Simulation summary

We ran AM05 on TaMoC2 in #123 and found that its ΔH_f is -0.31 eV atom⁻¹.
We ran PBE on NiZnSn2 in #164 (remark: doubtful: it includes the strain energy of another functional's geometry) and found that its ΔH_f is -0.13 eV atom⁻¹.
We ran SCAN on NaLiS2 in P63/mmc (remark: doubtful: it includes the strain energy of another functional's geometry) and found that its ΔH_f is -1.08 eV atom⁻¹.
We ran LDA on Pt2Al3 in #164 (remark: doubtful: it includes the strain energy of another functional's geometry) and found that its ΔH_f is -1.00 eV atom⁻¹. When Pt2Al3 (P-3m1) is measured, the formation enthalpy is -475 kJ/mol (quoted from the de Boer and Pretorius compilations).